DFT results

Q: What does SCAN give for a 2D sheet of Mo3Te5Se (remark: doubtful)?
A: The electron affinity χ is 3.92 eV.

Q: What does GGA-PBE give for a Sb_{W} center in a sheet of TaWSe4 (doped with 16.7% antimony)?
A: The distance between the outermost atomic planes is 3.421 Å, the average bond length at the dopant site (6 nearest neighbors) is 2.767 Å and the per-atom area change ΔA/A0 is 1.822 %.

Task: estimate the LDA result for rhombohedral Sc2InGaO6 (R3, #146) (remark: doubtful: it includes the strain energy of another functional's geometry).
Answer: ΔEf -2.93 eV per atom

Q: What does PET-MAD-S 1.6 (machine-learned potential) give for Pb5SSe2Te2 (R3m)?
A: The K0 is 45 GPa.

Task: estimate the r²SCAN+rVV10 result for orthorhombic Zr2Sc4VTe2 (Amm2, #38) (remark: doubtful: it includes the strain energy of another functional's geometry).
Answer: mixing enthalpy with respect to P-62m Zr6VTe2 and P-62m Sc6VTe2 -30.02 meV per atom

When In3Al2P5 (alloy, P63mc) is measured, the band gap is 2.23 eV (nanostructure, 300 K, photoluminescence).
Task: estimate the GGA-PBEsol result for the (11-20) surface of In3Al2P5 (R3m) (8.1 Å film).
Answer: computed band gap Eg 1.30 eV

Task: estimate the GGA-PBE result for a Pd_{Cu} center in stannite-type Cu2CdSnTe4 (1-in-8 replacement).
Answer: computed electronic gap between occupied and empty levels 0.000 eV

Task: estimate the HSE06@PBE result for trigonal In3GaS4 (P3m1, #156).
Answer: computed widest DOS gap near the Fermi level EF 1.568 eV and computed electronic gap between occupied and empty levels 1.568 eV

Q: What does LDA give for a thin film exposing the (010) face of CoFe (~10 Å thick ({110} of the parent cubic lattice), outermost Fe replaced by W)?
A: The computed band gap Eg is 0.00 eV.

Task: estimate the GGA-PBEsol result for CaCdZn2O4 (Amm2).
Answer: reciprocal of the direction-averaged inverse hole effective mass 0.587 m0, GH 18.07 GPa, aggregate Young's modulus Y (VRH) 51.23 GPa, ω_max(Γ) of the simulation cell 564.5 1/cm, mixing enthalpy with respect to Cmmm CdZnO2 and Cmmm CaZnO2 -2.140 meV per atom and ν (Hill average) 0.418

Q: What does MACE-MPA-0 (machine-learned potential) give for a Zn_{Cu} center in rhombohedral Ba2CuO2Cl (R-3m, #166) (1-in-4 replacement)?
A: The substitutional energy is 0.54 eV.

Q: What does GGA-PBE give for a (100)-oriented surface of tetragonal Co2NiSi6 (I4/mmm, #139) (3.8 Å thick film)?
A: The electronic density of states near the Fermi level (within about 0.2 eV) is 0.524 states/eV per atom.

In experiments on InP (zincblende, F-43m), the work function is 4.7 eV (300 K).
Task: estimate the GGA-PBE result for a (001)-oriented surface of rock-salt indium monophosphide (Fm-3m, #225) (11.1 Å thick film).
Answer: electron work function 4.62 eV

Q: What does LDA give for orthorhombic SnGe (Pmna, #53)?
A: The atomic volume is 28.2 Å^3/atom.

Task: estimate the HSE result for a Rb_{Ba} center (site 1 of 3) in monoclinic Ba5SrO6 (C2/m, #12) (1-in-10 replacement) (remark: doubtful: the cells may be in different spin or electronic states, so their differences needn't come from the stated change).
Answer: computed widest DOS gap near the Fermi level EF 3.365 eV, net spin magnetic moment per cell 1 μB and highest spin moment of any atom 0.178 μB

Experiment gives K2S3 (Cmc21) a = 7.309, b = 9.914, c = 7.473 Å (diffraction, on the paper's own axes) and a density of 2.12 g/cm³ (directly measured, not X-ray density).
Q: What does GGA-PBEsol give for orthorhombic K2S3 (dipotassium trisulfide) (Cmc2_1, #36)?
A: The lattice parameter a is 7.164 Å, the lattice parameter b is 10.00 Å, the c is 7.285 Å, the volumetric mass density is 2.219 g/cm³, the average nearest-neighbor distance is 2.507 Å and the ⟨dNN⟩ for S is 2.098 Å.

Q: What does RPBE give for a (110)-oriented surface of CsCl-type PdAl (8.7 Å thick film)?
A: The E_surf is 1.03 J m-2.

Task: estimate the PET-OMAD-S (machine-learned potential) result for orthorhombic K2Au8SnGe3 (Fmm2, #42).
Answer: ΔEf -0.14 eV per atom

Task: estimate the GGA-PBEsol result for a Ga_{Si} center (next to 3 Hf, 2 Si and 4 Zr) in monoclinic ZrHfSi2 (P2_1/m, #11) (1-in-16 replacement).
Answer: electronic density of states near the Fermi level (within about 0.4 eV) 0.304 states/eV per atom

Q: What does GGA-PBEsol give for a thin film exposing the (100) face of SiO2 (silicon(IV) oxide) (around 8 Å in thickness)?
A: The computed smallest valence-to-conduction band gap at the same k-point is 4.437 eV.

Q: What does HSE06@PBE give for monoclinic CaMgO4 (P2_1/c, #14)?
A: The computed smallest valence-to-conduction band gap at the same k-point is 5.872 eV.

Task: estimate the PBE+D3 result for Ba2AlSb (Amm2) (remark: doubtful: it includes the strain energy of another functional's geometry).
Answer: ΔEf -0.64 eV per atom

Q: What does LDA give for Li2Zn2AsP (P-4m2)?
A: The atomic volume is 15.4 Å^3/atom.

Q: What does GFN1-xTB (tight binding) give for monoclinic AlB3N2P2 (P2_1/m, #11)?
A: The reciprocal of the direction-averaged inverse hole effective mass is 1.192 m0 and the ω_max(Γ) of the simulation cell is 1133 1/cm.